Simulation summary

PET-OMat-S (machine-learned potential) run on Nb3BaO6 (R3m), +0.5% [0001] uniaxial strain finished: mean atomic volume = 13.0 A^3/atom; vs experiment: unstrained Nb3BaO6 (R3m): volume 13.19 Å³/atom (diffraction)
HSE06@PBE run on BaSnO3 (Imma) finished: calculated band-gap energy = 2.54 eV; vs experiment: BaSnO3 (perovskite, Pm-3m): band gap 3.1 eV
r²SCAN run on PdCo (P-6m2), under uniaxial strain of +1.5% in the [0001] direction, other dimensions fixed finished: net magnetization = 1.16 μB per atom; vs experiment: unstrained PdCo (phase not stated): saturation moment per atom 1.16 μB
HSE06 run on MnCdSeTe (Cm), +0.75% [100] uniaxial strain finished: calculated band-gap energy = 1.57 eV
PBEsol run on NbMoO5 (Amm2), -2.4% biaxial strain in the (001) plane (remark: doubtful) finished: E_strain = 20.17 meV per atom
SevenNet-l3i5 (machine-learned potential) run on MoTa5N6 (P-31m) finished: mean atomic volume = 10.8 A^3/atom
rSCAN run on TiGeSiO6 (P2) finished: mh* (harmonic average over directions) = 2.520 m_e
PBE run on ordered Hf0.5Ti0.5GeO4 (Pm), under uniaxial strain of +2.4% in the [010] direction, other dimensions fixed finished: calculated minimum direct band gap = 3.395 eV